Computed values

| formula | space group | case | method | remark | result | experiment |
|---|---|---|---|---|---|---|
| GaIn3Sb4 | R3m | +1.5% uniaxial strain parallel to [0001] | DFT (PBE) | - | mean atomic volume 35.2 Å3/atom | - |
| H4ScNF4 | I4/mcm | at 4 GPa | r²SCAN+D3(BJ) | - | unit-cell parameter a 5.345 Å; lattice parameter c 12.88 Å; mass per unit volume 2.509 g/cm³; ⟨dNN⟩ 1.500 Å; shortest Sc–neighbor distance in the first coordination shell 1.966 Å; maximum distance from Sc to its first-shell neighbors 1.996 Å | - |
| Cu3Ir | Cmmm | at 8 GPa | DFT (r2SCAN) | - | D(E) averaged from about 0.2 eV below to about 0.2 eV above EF 0.516 states/eV per atom; average vF 5.466 10⁵ m/s | - |
| MgSnZn2O4 | P-42m | - | WC | doubtful | electron band mass 0.41 m0 | - |
| AlInGa2As4 | P-4m2 | -2.25% uniaxial strain along [110], other dimensions held | DFT (PBEsol) | - | ⟨dNN⟩ 2.469 Å; shortest As–neighbor distance in the first coordination shell 2.452 Å; maximum distance from As to its first-shell neighbors 2.583 Å | - |
| InI (indium(I) iodide) | - | freestanding sheet, biaxial strain ε∥ = +0.8% | DFT (PBE) | - | CBM depth below vacuum 2.68 eV | - |
| zinc-blende CdS | F-43m | -1.5% biaxial strain in the (001) plane | DFT (PBE) | - | lowest q = 0 optical phonon frequency ν_opt (minus sign if imaginary) 219.2 cm^-1 | - |
| AlInPAs | P3m1 | -2.4% (0001) biaxial strain | DFT (PBE) | - | unit-cell parameter a 4.010 Å; lattice parameter c 6.889 Å; mass per unit volume 4.288 g/cm³; ⟨dNN⟩ 2.473 Å; shortest P–neighbor distance in the first coordination shell 2.426 Å; maximum distance from P to its first-shell neighbors 2.575 Å | - |
| Ni3Pt3RuMn | P4mm | - | DFT (PBE) | - | net magnetization 0.93 μ_B/atom | - |
| Eu3Co3Ga | Cmcm | - | PBE+U | - | enthalpy of formation -0.02 eV per atom | - |
| ZnTe (zinc telluride) | - | - | DFT (PBE) | - | mean atomic volume 29.3 Å3/atom | volume 28.22 Å³/atom (diffraction) |
| rutile TiO2 | P42/mnm | - | GLLB-SC | - | calculated band gap Eg 3.87 eV | band gap 3.05 eV (rutile) |
| PbCrNb | P-62m | - | DFT (PBE) | - | D(E) averaged from about 0.2 eV below to about 0.2 eV above EF 0.823 states/eV per atom; spin polarisation near the Fermi level -13.70 %; maximum local spin moment 2.338 μ_B | - |
| cubic Laves phase Co2Ta | - | +3.6% uniaxial strain parallel to [001] | DFT (PBE) | - | mass per unit volume 12.82 g/cm³; ⟨dNN⟩ 2.495 Å; shortest Co–neighbor distance in the first coordination shell 2.355 Å; maximum distance from Co to its first-shell neighbors 2.411 Å; avg. transverse strain εT -1.059 % | unstrained Co2Ta (α, MgZn2 type, P63/mmc): density 12.73 g/cm³ (X-ray density, X-ray diffraction) |
| Cd5SeTe4 | I-4 | - | DFT (PBEsol) | - | unit-cell parameter a 10.10 Å; lattice parameter c 6.389 Å; mass per unit volume 5.866 g/cm³; ⟨dNN⟩ 2.720 Å; shortest Te–neighbor distance in the first coordination shell 2.793 Å; maximum distance from Te to its first-shell neighbors 2.804 Å | - |
| CrMgBO4 | Ccc2 | - | PBE+U | - | enthalpy of formation -2.57 eV per atom | - |
| In4CuAu | I422 | - | DFT (r2SCAN) | doubtful: it includes the strain energy of another functional's geometry | enthalpy of formation -0.11 eV per atom | - |
| Ta2LiKO6 | R3 | - | MACE-MPA-0 (machine-learned potential) | - | mean atomic volume 12.9 Å3/atom | - |
| BiAsSeTe2 | R3m | - | PBE+D3(BJ) | - | K0 42 GPa | - |
| Hg3S2Te | C2 | +3.6% (100) biaxial strain | hybrid DFT (HSE06) | - | calculated minimum vertical band gap 1.251 eV | - |
| Ti6GaAlC2 | P4/mmm | - | DFT (PBEsol) | - | D(E) averaged from about 0.2 eV below to about 0.2 eV above EF 0.586 states/eV per atom | - |
| Fe3SO6 | R3 | - | rSCAN | doubtful: it includes the strain energy of another functional's geometry | enthalpy of formation -1.25 eV per atom | - |
| rock-salt TiN | Fm-3m | -1.5% biaxial strain in the (001) plane | PET-MAD-S 1.6 (machine-learned potential) | without LO-TO splitting | highest Γ-point phonon frequency 577 cm^-1 | - |
| Al5ZnCu3Mn3 | P4mm | -1.6% uniaxial strain parallel to [100] | DFT (PBEsol) | - | lattice parameter c 20.11 Å; mass per unit volume 6.072 g/cm³; ⟨dNN⟩ 2.557 Å; shortest Mn–neighbor distance in the first coordination shell 2.544 Å; maximum distance from Mn to its first-shell neighbors 2.767 Å; avg. transverse strain εT 0.655 % | - |